According to PBE, Mn₃NV (Pm3̄m) has a cell volume per atom of 10.4 Å3/atom. According to r²SCAN, PdSe2 (Pa-3) (remark: without LO-TO splitting) has a highest phonon wavenumber at q = 0 (without LO–TO splitting) of 230 cm⁻¹. Experiment gives PdSe2 (orthorhombic puckered pentagonal layered, Pbca) a highest zone-centre phonon of 271.5 cm⁻¹ (300 K, Raman). According to LDA, CoMnO₃ (R3̄) (+0.8% biaxial strain in the (0001) plane) (remark: not the ground state) has an electronic density of states near the Fermi level (within about 0.2 eV) of 0.688 states/eV per atom, a spin polarization around the Fermi energy of -84.93 % and a max. atomic spin moment ms of 2.925 μB. According to optB88-vdW, PtTe₄V (C2/m) has an electronic density of states near the Fermi level (within about 0.2 eV) of 0.547 states/eV per atom, a spin polarization around the Fermi energy of 42.20 % and a max. atomic spin moment ms of 1.465 μB. At the PET-OMat-S (machine-learned potential) level, paraelectric LiNbO₃ (+1.5% biaxial strain in the (11-20) plane) shows a cell volume per atom of 11.3 Å3/atom. Experiment gives unstrained LiNbO3 (R-3c) a volume of 10.29 Å³/atom (diffraction). According to PBE, Zr3WMo2N6 (P3m1) has a cell volume per atom of 11.3 Å3/atom. At the SevenNet-l3i5 (machine-learned potential) level, AlInSe₃ (P6₃/mmc) shows a heat of formation of -0.55 eV per atom. According to PBE+U, K3VGe2O7 (P63/mmc) has a magnetization M of 0.15 μB per atom. At the CHGNet 0.3.0 (machine-learned potential) level, beta-HgS (F4̄3m) shows a polycrystalline shear modulus in the Voigt-Reuss-Hill approximation of 13.90 GPa, a Young's modulus (Voigt–Reuss–Hill average) of 38.67 GPa, a c11 of 73.35 GPa, a c12 of 52.23 GPa, a c44 of 16.70 GPa and a VRH Poisson's ratio of 0.391. When HgS (F-43m) is measured, the C11 is 81.3 GPa (cubic), the C12 is 62.2 GPa (β, 300 K) and the C44 is 26.4 GPa (β, 300 K). At the PBEsol level, NbO₆RuSr₂ (I4/m) shows an electronic density of states near the Fermi level (within about 0.2 eV) of 0.359 states/eV per atom, a spin polarization around the Fermi energy of -69.81 % and a max. atomic spin moment ms of 0.696 μB. At the LDA level, As₂Ni₂Sr (I4/mmm) (+2.4% biaxial strain in the (001) plane) shows a calculated band gap of 0.00 eV. As measured, unstrained As2Ni2Sr (I4/mmm) has a band gap of 0 eV (a metal, no gap). At the PBE level, L12 NbZn₃ (Pm3̄m) shows a c44 of 90.75 GPa, a VRH Poisson's ratio of 0.252, a polycrystalline longitudinal sound velocity of 5.301 km/s, a shear sound speed (polycrystalline) of 3.051 km/s and a Debye characteristic temperature from elastic data of 407.2 K. According to SevenNet-0 (machine-learned potential), Co₃Fe₂Ni₆Pt (Pm) (+1% biaxial strain in the (010) plane) has a cell volume per atom of 11.4 Å3/atom. At the PBE level, Co₃Mn₅Tb₄ (P6₃/mmc) shows a cell parameter a of 5.273 Å and a cell length c of 16.17 Å. At the PBEsol level, AlGa₇Pt₄ (Amm2) shows a calculated band gap of 0.00 eV. At the r²SCAN level, MnPS₃ (C2/m) (remark: doubtful) shows an orientationally averaged effective hole mass (harmonic average) of 1.031 m₀. At the PBE level, TiSiC2 (P63mc) (remark: doubtful) shows an orientationally averaged effective hole mass (harmonic average) of 1.625 m₀. According to PBEsol, Ni2Si (I4/mmm) (on the lattice of Pt2Si) (remark: without LO-TO splitting) has a highest phonon wavenumber at q = 0 (without LO–TO splitting) of 253 cm⁻¹. According to PBE, TiV2NbO8 (Cmm2) has a heat of formation of -2.62 eV per atom. At the MACE-MPA-0 (machine-learned potential) level, SiGe3 (P-6m2) (+2% uniaxial strain along [1-100]) shows an energy relative to the unstrained structure of 3.251 meV atom⁻¹ and a σ (uniaxial, tension positive) of 2.282 GPa. At the LDA (VWN) level, KLaO₆Ti₂ (Fm3̄m) (remark: doubtful) shows an orientationally averaged effective hole mass (harmonic average) of 1.203 m₀. According to PBE, PdSi (Pmmn) (at 1.5 GPa) has a calculated band gap of 0.00 eV. In experiments on PdSi (B31, Pnma) at ambient pressure, the band gap is 0 eV (a metal, no gap). At the PBE+D3(BJ) level, ISSb (Pnma) (-1% biaxial strain in the (001) plane) shows a cell volume per atom of 28.5 Å3/atom. As measured, unstrained ISSb (Pnma) has a volume of 29.49 Å³/atom (diffraction). At the PBE level, BiNiY (F4̄3m) (on the lattice of YPtBi) shows a polycrystalline shear modulus in the Voigt-Reuss-Hill approximation of 31.75 GPa, a Young's modulus (Voigt–Reuss–Hill average) of 77.54 GPa, a c11 of 99.57 GPa, a c12 of 19.71 GPa, a c44 of 27.23 GPa and a max. atomic spin moment ms of 0.000 μB.